First-principles data

## Ni1 V1 (P4/mmm), +1% uniaxial strain along [001]
DFT-LDA results
density of states within about 0.2 eV of the Fermi level: 0.916 states/eV per atom
mean Fermi velocity: 3.661 10⁵ m/s

## Al1 Lu4 Mg3 (P4/mmm)
EV93 results
density of states within about 0.2 eV of the Fermi level: 0.749 states/eV per atom

## Hf2Zr2CN3 (P3m1), at 4.5 GPa
r2SCAN+rVV10 results
density of states within about 0.2 eV of the Fermi level: 0.243 states/eV per atom

## Co1 W5 (Cmmm), -0.75% uniaxial strain along [100]
r²SCAN results
density of states within about 0.2 eV of the Fermi level: 0.518 states/eV per atom
spin polarisation near the Fermi level: 6.93 %
largest spin moment on one atom: 1.772 μB

## Au8 In1 (I4/mmm), -0.75% uniaxial strain along [110]
r²SCAN results
remark: doubtful
density of states within about 0.2 eV of the Fermi level: 0.311 states/eV per atom

## KDyTe2 (R-3m)
GGA-PBEsol results
density of states within about 0.2 eV of the Fermi level: 1.670 states/eV per atom
mean Fermi velocity: 0.544 10⁵ m/s
spin polarisation near the Fermi level: -92.07 %
shear modulus (Hill average): 15.60 GPa
Young's modulus (Hill average): 39.55 GPa
elastic constant C11: 50.41 GPa

## Nb1 S6 Sn2 (C2/m), +3% uniaxial strain along [001]
DFT-LDA results
density of states within about 0.2 eV of the Fermi level: 0.216 states/eV per atom

## Ni1 Ru1 (Pm-3m), on the lattice of NiCu
GGA-PBEsol results
density of states within about 0.2 eV of the Fermi level: 0.982 states/eV per atom
mean Fermi velocity: 4.673 10⁵ m/s
elastic constant C11: 410.2 GPa
elastic constant C12: 458.0 GPa
elastic constant C44: 289.3 GPa
largest spin moment on one atom: 0.000 μB

## Hf6Al2O (P-3m1)
WC results
density of states within about 0.2 eV of the Fermi level: 0.937 states/eV per atom

## B1 C1 Fe1 Hf1 (P4/nmm), +3% biaxial strain in the (001) plane
OFR2 results
remark: not the ground state
density of states within about 0.2 eV of the Fermi level: 0.310 states/eV per atom
spin polarisation near the Fermi level: -46.64 %
largest spin moment on one atom: 1.444 μB

## B4 Ti3 V1 (Cm)
optB88-vdW results
density of states within about 0.2 eV of the Fermi level: 0.499 states/eV per atom

## Ge1 Hf1 Ni4 Zn2 (P4/mmm)
DFT-LDA results
density of states within about 0.2 eV of the Fermi level: 0.596 states/eV per atom

## Al5 Mn2 Ta1 Ti1 (Cm)
GGA-PBEsol results
density of states within about 0.2 eV of the Fermi level: 0.693 states/eV per atom

## Hg1 La1 Pb1 (P63mc)
AM05 results
density of states within about 0.2 eV of the Fermi level: 0.614 states/eV per atom

## Co1 Y3 Zn2 (P4/mmm)
WC results
remark: doubtful: the average over energy may be far from the value at the Fermi level itself, and can even change the other way
density of states within about 0.2 eV of the Fermi level: 0.762 states/eV per atom

## Lu1 Ni1 Rh2 (P4/mmm), on the lattice of LuPt2Ni
mTASK results
density of states within about 0.2 eV of the Fermi level: 0.801 states/eV per atom
mean Fermi velocity: 4.043 10⁵ m/s
spin polarisation near the Fermi level: -27.71 %
largest spin moment on one atom: 0.806 μB

## Mo1 S6 Sn1 Zr1 (P3m1)
r2SCAN+rVV10 results
density of states within about 0.2 eV of the Fermi level: 0.209 states/eV per atom

## Fe2 La2 O3 S2 (I4/mmm), +2.4% uniaxial strain along [110]
v2-sregTM results
density of states within about 0.2 eV of the Fermi level: 0.386 states/eV per atom
spin polarisation near the Fermi level: -24.69 %
largest spin moment on one atom: 3.402 μB
experimental value: unstrained Fe2 La2 O3 S2 (anti-Sr2MnO2Mn2Sb2 type, tetragonal, I4/mmm): ordered moment 3.3 μB (for Fe, 1.8 K, neutron powder diffraction)

## Co1 Ge1 Ti1 (P-62m)
MS1 results
density of states within about 0.2 eV of the Fermi level: 0.463 states/eV per atom
spin polarisation near the Fermi level: -18.12 %
largest spin moment on one atom: 1.097 μB

## Hf4 Rh1 Ru1 (P4/mmm)
MS-B86bl results
density of states within about 0.2 eV of the Fermi level: 0.730 states/eV per atom

## Ag1 K5 O2 Pt1 (P4/mmm)
revTPSS results
density of states within about 0.2 eV of the Fermi level: 0.966 states/eV per atom

## CaAgAl4Ge2 (R-3m)
BEEF-vdW results
density of states within about 0.2 eV of the Fermi level: 0.175 states/eV per atom

## Co2 Ge4 Nb3 (C2/m), on the lattice of Co2Hf3Ge4
BEEF-vdW results
density of states within about 0.2 eV of the Fermi level: 0.645 states/eV per atom
spin polarisation near the Fermi level: -12.15 %
largest spin moment on one atom: 0.527 μB

## TiTe (P-6m2)
SCAN results
density of states within about 0.2 eV of the Fermi level: 0.282 states/eV per atom
mean Fermi velocity: 2.100 10⁵ m/s

## ordered GaAs0.5Sb0.5 (R3m), +1% biaxial strain in the (10-10) plane
DFT-LDA results
density of states within about 0.2 eV of the Fermi level: 0.032 states/eV per atom

## PtCuGaAl (F-43m)
DFT-LDA results
density of states within about 0.2 eV of the Fermi level: 0.239 states/eV per atom
mean Fermi velocity: 10.73 10⁵ m/s

## Al3 Cu1 Pt3 (R3m)
WC results
density of states within about 0.2 eV of the Fermi level: 0.450 states/eV per atom

## N5 Ta4 (I4/m)
GGA-PBEsol results
density of states within about 0.2 eV of the Fermi level: 0.173 states/eV per atom

## Al2 Ir1 Mg4 Pt1 (P-6m2), -2% biaxial strain in the (0001) plane
HSEsol results
remark: doubtful
density of states within about 0.2 eV of the Fermi level: 0.292 states/eV per atom

## L12 TiRh3, +3.6% biaxial strain in the (110) plane
r²SCAN results
remark: doubtful: the k-mesh, or the interpolation on it, may be too coarse
density of states within about 0.2 eV of the Fermi level: 0.965 states/eV per atom

## Au1 Ni1 Pd4 Sn2 (Pmmm), on the lattice of Pd4NiCuSn2
DFT-LDA results
density of states within about 0.2 eV of the Fermi level: 0.405 states/eV per atom

## PdNi2Zn (P4/mmm)
LDA (VWN) results
density of states within about 0.2 eV of the Fermi level: 1.121 states/eV per atom
mean Fermi velocity: 2.664 10⁵ m/s
spin polarisation near the Fermi level: -31.74 %
largest spin moment on one atom: 0.445 μB